r2SCAN+U predicts that tetragonal MgNi$_{2}$O$_{4}$ (I4$_{1}$/amd) has a bulk modulus B of 168 GPa.
r2SCAN+rVV10 predicts that hexagonal RbMnVO$_{4}$ (P6$_{3}$) has a bulk modulus B of 37 GPa.
r2SCAN+U+rVV10 gives brannerite-type manganese metavanadate a bulk modulus B of 107 GPa.
r²SCAN gives LiNO3 (R-3c, No. 167) a bulk modulus B of 46 GPa. Experimentally, it has a bulk modulus of 40 GPa.
r2SCAN+rVV10 predicts that rhombohedral CdAl$_{4}$As$_{4}$Se (R3m) has a bulk modulus B of 72 GPa.
r²SCAN gives tetragonal CuHg$_{2}$AlS$_{4}$ (I-4) a bulk modulus B of 71 GPa.
r²SCAN predicts that hexagonal LiSrP (P6$_{3}$/mmc) has a bulk modulus B of 48 GPa.
r²SCAN predicts that orthorhombic Sc$_{3}$NiAs$_{2}$ (Pnma) has a bulk modulus B of 104 GPa.
r²SCAN gives trigonal Ti$_{2}$Mn$_{4}$Al$_{3}$ (P-3m1) (NM calculation) a bulk modulus B of 179 GPa.
r²SCAN gives trigonal SrIr$_{2}$O$_{6}$ (P-31m) a bulk modulus B of 105 GPa.
r2SCAN+U predicts that trigonal Li$_{2}$Mo(PO$_{4}$)$_{2}$ (P-3) has a bulk modulus B of 80 GPa.
r²SCAN gives tetragonal Ag$_{2}$CuPS$_{4}$ (I-4) a bulk modulus B of 67 GPa.
PBEsol predicts that B20 RuGe (P2$_{1}$3) has a bulk modulus B of 197 GPa.
r²SCAN predicts that orthorhombic Al$_{8}$SiO$_{14}$ (Pmc2$_{1}$) has a bulk modulus B of 124 GPa.
r2SCAN+U gives orthorhombic bismuth ferrite a bulk modulus B of 181 GPa. Experiment gives BiFeO3 (R3c) a bulk modulus of 100 GPa (powder, synchrotron XRD in a diamond anvil cell at room temperature).
r2SCAN+D4 gives monoclinic LaAsP$_{4}$ (P2$_{1}$/m) a bulk modulus B of 60 GPa.
r²SCAN predicts that cubic Pt$_{7}$Cu (Fm-3m) has a bulk modulus B of 261 GPa.
r²SCAN predicts that SrCu2Sn2 (C2/m) has a bulk modulus B of 61 GPa.
r²SCAN predicts that tetragonal AcNiGa$_{3}$ (I4mm) has a bulk modulus B of 86 GPa.
r2SCAN+U gives cubic hafnium pyrovanadate (Pa-3) a bulk modulus B of 78 GPa.
r2SCAN+rVV10 gives tetragonal CdAs$_{2}$ (cadmium diarsenide) (I4$_{1}$22) a bulk modulus B of 48 GPa.
r2SCAN+rVV10 predicts that Cd2Ge2AsP3 (C2) has a bulk modulus B of 73 GPa.
r²SCAN predicts that cubic IrAsTe (P2$_{1}$3) has a bulk modulus B of 152 GPa.
r2SCAN+rVV10 gives tetragonal Ga$_{2}$TeS$_{2}$ (I4$_{1}$md) a bulk modulus B of 33 GPa.